First-principles data

* Y2PdAg (Fm-3m): SCAN theoretical band gap Eg 0.00 eV
* CsKRbAu3As2 (R3m), 1 + 1 superlattice: DFT (PBEsol) heat of formation -0.47 eV/atom
* Co2TeSeS2 (Pm), 1 + 1 superlattice: DFT (r2SCAN) (remark: doubtful: the cells may be in different spin or electronic states, so their differences needn't come from the stated change) DOS within ~0.4 eV of EF 0.690 states/eV per atom
* hexagonal cadmium selenide: DFT (r2SCAN) G_Hill 14.82 GPa, aggregate Young's modulus Y (VRH) 40.61 GPa, elastic constant C11 72.70 GPa, elastic constant C12 44.65 GPa, elastic constant C13 37.66 GPa, elastic constant C33 82.30 GPa; vs expt.: shear modulus 15.3 GPa, Young's modulus 50 GPa, C11 74 GPa (single crystal, 298 K), C12 46.1 GPa, C13 39.3 GPa (at room temperature, on a single crystal), C33 84.51 GPa (wurtzite, single crystal, 298 K, adiabatic)
* Ti4CrWAl2Ga2 (Pm), 4 + 4 superlattice: DFT (r2SCAN) mean atomic volume 16.1 Å³ per atom
* ordered Mg0.5Zn0.5S (P3m1), 3 + 3 superlattice: r2SCAN+rVV10 effective mass of electrons 0.24 mₑ
* cadmium titanium oxide (R3c): hybrid DFT (HSE06) mean atomic volume 11.3 Å³ per atom; vs expt.: CdTiO3 (Pna21): volume 11.03 Å³/atom (diffraction)
* TaWAs2 (P21/c), 2 + 2 superlattice: hybrid DFT (HSE06) mean atomic volume 16.9 Å³ per atom
* Os2MnCoSn8 (P422), 1 + 1 superlattice: DFT (PBEsol) mean atomic volume 19.0 Å³ per atom
* Mg2Zn4S4TeSe (Cm): DFT (PBEsol) mean atomic volume 22.3 Å³ per atom
* Sc3Zr (P21/m): PET-OMAD-S (machine-learned potential) heat of formation -0.01 eV/atom
* SrAu2Sn2 (P4/nmm): rev-vdW-DF2 (remark: doubtful: it includes the strain energy of another functional's geometry) heat of formation -0.58 eV/atom
* KBaP (F-43m): RPA@r2SCAN heat of formation -0.83 eV/atom
* TaIr5 (Cmmm): DFT (r2SCAN) mean atomic volume 14.7 Å³ per atom
* ZrTaC2 (R-3m), 1 + 1 superlattice: hybrid DFT (HSE06) mean atomic volume 11.8 Å³ per atom
* AgPtB (P-3m1), 4 + 4 superlattice: DFT (LDA) heat of formation 0.24 eV/atom
* gadolinium indate (P3m1), 1 + 1 superlattice: PBEsol+SOC (remark: doubtful) direction-averaged hole mass mh (harmonic mean) 0.954 mₑ
* Ti3In (Pmmn): MACE-MPA-0 (machine-learned potential) mean atomic volume 18.2 Å³ per atom
* YbPtPb2 (P4/mmm): DFT (r2SCAN) mean atomic volume 23.2 Å³ per atom
* ZrTiNb4Cd2 (P-4m2), 1 + 1 superlattice: DFT (r2SCAN) density 8.107 g/cm^3, mean nearest-neighbor separation 2.717 Å, a-axis length 5.289 Å, unit-cell parameter c 5.385 Å, avg. distance from Ti to its 14 NNs 3.074 Å, avg. distance from Zr to its 14 NNs 3.097 Å
* CsBiTe2 (R3m): rMS-RPBEl heat of formation -0.60 eV/atom
* MnRh5 (Cmmm): BEEF-vdW (remark: doubtful: it includes the strain energy of another functional's geometry) heat of formation -0.07 eV/atom
* Ti2Pt3 (Cmcm): DFT (PBEsol) heat of formation -0.94 eV/atom
* InAl2GaAs2Sb2 (P1): DFT (r2SCAN) heat of formation -0.36 eV/atom
* ordered Sc3Hf0.5Zr0.5 (P-1), 2 + 2 superlattice: DFT (PBEsol) (remark: doubtful: the average over energy may be far from the value at the Fermi level itself, and can even change the other way) DOS within ~0.4 eV of EF 1.490 states/eV per atom
* RuPtCoNi2Al3 (R3m), 2 + 2 superlattice: vdW-DF-cx magnetic moment per atom 0.22 μB/atom
* NbSeSH (P3m1), 3 + 3 superlattice: HSE06+D3(BJ) theoretical band gap Eg 1.89 eV
* CrRu2ZnGa (P4/mmm), 1 + 1 superlattice: PBEsol+DMFT largest lasting magnetic moment of any d shell in the paramagnetic regime 1.516 Bohr magnetons, largest unscreened (instantaneous) d-shell local moment 2.481 Bohr magnetons, m*/m_band 2.255
* SnSi4C (Cm): DFT (r2SCAN) mean atomic volume 18.2 Å³ per atom
* Y2Ag2SiGe (P-3m1), 2 + 2 superlattice: hybrid DFT (HSE06) heat of formation -0.64 eV/atom
* Pt4NiCu3 (P4/mmm): EAM (force field) elastic constant C44 83.37 GPa, max. Γ phonon freq. (computed cell) 241.3 cm^-1, Hill-averaged Poisson ratio 0.377, longitudinal acoustic velocity (polycrystalline average) 4.017 km s⁻¹, shear sound speed (polycrystalline) 1.786 km s⁻¹, Debye temperature ΘD from the average sound velocity 256.8 K
* Sc4As2BiSb (R-3m), 1 + 1 superlattice: PET-OMat-S (machine-learned potential) heat of formation -1.06 eV/atom